Calculations on K2PdTe2 (Cmc21) with MACE-MPA-0 (machine-learned potential) yield a volume of 34.8 Å³ per atom.
Calculations on triclinic GaAl2Zn3Au3Ti3 (P-1, no. 2) with DFT-r2SCAN yield a volume of 15.6 Å³ per atom.
With PET-OMat-S (machine-learned potential), we obtain for monoclinic Al6In2AsPSb6 (Cm, no. 8) (biaxial ε∥ = -3%, (001) plane) a volume of 28.2 Å³ per atom.
Calculations on hexagonal mercuric telluride (P63/mmc, no. 194) (at a pressure of 1 GPa) with HISS (remark: doubtful: it relaxed to a cell whose proportions differ from the given one's by over 8%) yield a volume of 34.4 Å³ per atom. Experimentally, HgTe (F-43m) at ambient pressure has a volume of 33.85 Å³/atom (diffraction).
Calculations on orthorhombic Ni3RuGe2Si2 (Amm2, no. 38) ([010] axis strained uniaxially by -1%) with DFT-PBEsol yield a volume of 12.5 Å³ per atom.
Calculations on ZrTaSi (P-62m) with DFT (LDA) yield a volume of 17.2 Å³ per atom.
Calculations on tetragonal IrBa2O4 (I4/mmm, no. 139) (biaxial ε∥ = +1%, (001) plane) with DFT-HSE06 yield a volume of 15.4 Å³ per atom.
With MACE-MPA-0 (machine-learned potential), we obtain for tetragonal Ir4Mn3 (I4/mmm, no. 139) a volume of 13.2 Å³ per atom.
With DFT (LDA), we obtain for TiPtIn (P63/mmc) a volume of 16.6 Å³ per atom.
Calculations on MgScAl6 (P4/mmm) (-1% biaxial strain in the (001) plane) with DFT-PBEsol yield a volume of 17.0 Å³ per atom.
With DFT-PBEsol, we obtain for monoclinic Ni4Fe3Nb2 (C2/m, no. 12) a volume of 11.9 Å³ per atom.
Calculations on tetragonal InAl2Ru12 (I4/m, no. 87) with PET-OMat-S (machine-learned potential) yield a volume of 14.3 Å³ per atom.
With DFT-r2SCAN, we obtain for TaSi3CGe3 (P3m1) a volume of 18.7 Å³ per atom.
With MACE-MPA-0 (machine-learned potential), we obtain for trigonal Cd2SnPb3Te6 (P-3m1, no. 164) (ordering with P-3m1 symmetry, 0% of pairs unlike) a volume of 32.6 Å³ per atom.
Calculations on monoclinic CH7P7O4 (Pc, no. 7) with HSE06+D3 yield a volume of 14.8 Å³ per atom.
With rev-vdW-DF2, we obtain for monoclinic Zr2HfS3Te3 (Cm, no. 8) a volume of 26.4 Å³ per atom.
Calculations on orthorhombic Ga6Co5V (Immm, no. 71) (biaxial ε∥ = +3%, (010) plane) with SevenNet-l3i5 (machine-learned potential) yield a volume of 12.5 Å³ per atom.
Calculations on tetragonal SnZn3Ir4 (I4/mmm, no. 139) with DFT-r2SCAN yield a volume of 14.3 Å³ per atom.
With MACE-MPA-0+D3(BJ) (machine-learned potential), we obtain for wurtzite-stannite Cu2MgSiS4 (biaxial ε∥ = +0.75%, (100) plane) a volume of 18.5 Å³ per atom. Experimentally, unstrained Cu2MgSiS4 (Pmn21) has a volume of 18.83 Å³/atom (293 K, diffraction).
Calculations on Fe3CoPd2Ni6 (P4mm) with PET-OMat-S (machine-learned potential) yield a volume of 11.9 Å³ per atom.
With PET-OMAD-S (machine-learned potential), we obtain for tetragonal Ga2MoW2 (P4/mbm, no. 127) a volume of 14.9 Å³ per atom.
Calculations on rhombohedral AlGa6AsSb6 (R3m, no. 160) (at a pressure of 4 GPa) with DFT-r2SCAN yield a volume of 26.4 Å³ per atom.
Calculations on hexagonal zirconium monosulfide (P63mc, no. 186) with MS0 yield a volume of 21.8 Å³ per atom. When ZrS (P4/nmm) is measured, the volume is 19.88 Å³/atom (diffraction).
With DFT-r2SCAN, we obtain for monoclinic CdSnSSe (P2/m, no. 10) a volume of 23.9 Å³ per atom.
With MACE-MPA-0+D3(BJ) (machine-learned potential), we obtain for CdI2-type ytterbium diiodide a volume of 39.3 Å³ per atom.
With PET-MAD-S 1.6 (machine-learned potential), we obtain for tetragonal Pd7W (I4/mmm, no. 139) a volume of 14.9 Å³ per atom.
With DFT-r2SCAN, we obtain for monoclinic Pb3SSe2 (C2/c, no. 15) a volume of 28.5 Å³ per atom.
Calculations on BaRhSeO6 (P312) with DFT-PBEsol yield a volume of 14.2 Å³ per atom.
Calculations on tetragonal Sn2SrBa2O7 (I4/mmm, no. 139) (at a pressure of 15 GPa) with rigid-ion Morse (force field) yield a volume of 13.7 Å³ per atom.
With rev-vdW-DF2, we obtain for trigonal Ge2Bi2S5 (P-3m1, no. 164) (biaxial ε∥ = -1.2%, (0001) plane) a volume of 23.1 Å³ per atom.
With DFT-PBEsol, we obtain for orthorhombic Mo3Ta (Immm, no. 71) a volume of 15.8 Å³ per atom.
With DFT-PBEsol, we obtain for hexagonal AlInMo4C2 (P-6m2, no. 187) a volume of 13.7 Å³ per atom.